DFT results

[DFT-r2SCAN] fcc YH3, -2.4% isotropic strain within the (001) plane: volume = 8.6 Å³ per atom [experiment: unstrained YH3 (P-3c1): volume = 9.57 Å³/atom (diffraction)]